First-principles data

trigonal AsGe7 in P-3m1 by r2SCAN+rVV10 -> formation energy 0.02 eV per atom
NaAu(SO4)2 in P21/c by DFT (r2SCAN) -> volume 13.7 Å³ per atom [lab value: volume 13.67 Å³/atom (diffraction)]
SrNb2O3 in I4/mmm, (001) surface by DFT (r2SCAN) -> surface energy 0.90 J/m²
monoclinic F16O16P8ReTl7 in C2/m by r2SCAN+rVV10 -> shear modulus 10 GPa, Young's modulus 26 GPa
Al2TeS2 in I41md by r2SCAN+rVV10 -> bulk modulus 33 GPa
tetragonal BeCN2 in I-4m2 by hybrid DFT (HSE06) -> calculated band gap 5.07 eV
monoclinic manganese tin oxide (MnSn3O8) in P21/c by r2SCAN+rVV10 -> calculated least direct gap 1.53 eV
2H-vanadium diselenide by optB86b-vdW -> volume 20.1 Å³ per atom
rhombohedral Co-Ni-Ir-Cu compound Co18Ni14IrCu7 in R3m by DFT (r2SCAN) (remark: the magnetic order is undecided) -> largest atomic moment 2.00 μB, magnetisation 1.15 T, size of the spin polarisation at Fermi level 54 %, lead of parallel spins over the best other order 0.0 meV per magnetic atom
cubic zirconium zinc nitride (Zr4Zn2N) in Fd-3m by hybrid DFT (HSE06) -> calculated band gap 0.00 eV
hexagonal copper tantalum sulfide (CuTa3S6) in P6322 by DFT (r2SCAN) -> density 7.45 g/cm³, cohesive energy 5.66 eV/atom, states at Fermi level 0.503 per eV per atom
trigonal Ga2Mg3O18Te4(0001) surface in P321 by DFT (r2SCAN) -> surface energy 1.07 J/m²
monoclinic As2Ca2InLiTe in C2/m by hybrid DFT (HSE06) -> calculated band gap 1.23 eV
C14 Ru2Y by DFT (r2SCAN) -> formation energy -0.31 eV per atom
CuPt-type AsGa2Sb by hybrid DFT (HSE06) -> calculated least direct gap 0.10 eV, calculated band gap with spin-orbit coupling 0.00 eV [lab value: GaAs0.5Sb0.5 (alloy, F-43m): band gap 0.81 eV]
hexagonal zirconium niobium gallium carbide (Zr3Nb2Ga3C) in P63/mcm, (21-30) face by DFT (r2SCAN) -> surface energy 2.06 J/m²
trigonal lead copper vanadium oxide (Pb4CuV3O12) in P-3, (02-21) face by DFT (r2SCAN) -> surface energy 0.31 J/m²
monoclinic N10Si7Sr in Pc by DFT (r2SCAN) -> volume 11.8 Å³ per atom
cubic lutetium stannate(110) surface in Fd-3m by r2SCAN+U -> surface energy 1.41 J/m²
triclinic F2HKO6Te2 in P-1 by r2SCAN+rVV10 -> shear modulus 14 GPa, Young's modulus 36 GPa
rutile tin dioxide in P42/mnm by r2SCAN+rVV10 -> formation energy -1.95 eV per atom [lab value: formation enthalpy -577.6 kJ/mol (298 K)]
WPt3 in Cm by DFT (r2SCAN) -> density 20.97 g/cm³, energy above competing phases 22 meV/atom, cohesive energy 6.54 eV/atom, states at Fermi level 0.58 per eV per atom
orthorhombic As2OsPt2Sb2Te2 in Pbca by r2SCAN+rVV10 -> formation energy -0.38 eV per atom
trigonal calcium lutetium hafnium nitride (CaLuHfN3) in P3112 by hybrid DFT (HSE06) -> calculated band gap 1.37 eV
marcasite-type As2Os by DFT (r2SCAN) -> density 11.04 g/cm³, energy above competing phases -184 meV/atom, cohesive energy 4.90 eV/atom [lab value: density 11.191 g/cm³ (loellingite)]
trigonal GdLiMg2Mo6O16 in P3m1 by r2SCANh (remark: the magnetic order is undecided) -> net magnetic moment 0.27 μB per atom
trigonal copper(II) sulfide(0001) surface in P-3m1 by the study of adsorption in HSE06 (starting from r2SCAN's structures) -> adsorption energy of H by HSE06 -1.31 eV
LuAP (LuAP), (100) face by DFT (r2SCAN) -> surface energy 1.88 J/m²
tetragonal zirconium antimonide (Zr3Sb) in P42/n, (100) face by DFT (r2SCAN) -> work function 3.49 eV
trigonal In3Mg2N4Na2Zr8 in P3m1 by DFT (r2SCAN) -> calculated band gap 0.00 eV
monoclinic calcium nickel oxide (Ca2Ni3O8) in C2/m by r2SCAN+U -> elongation of the equilibrium shape 1.26, flatness of the equilibrium shape 1.17, share of the equilibrium shape on its main form of face 46 %, mean surface energy of the equilibrium shape 1.31 J/m², formation energy of a 5 nm particle -1.470 eV per atom, sphericity of the equilibrium shape 0.90
rhombohedral manganese vanadium sulfide (Mn3VS4) in R-3m by hybrid DFT (HSE06) -> calculated least direct gap 2.26 eV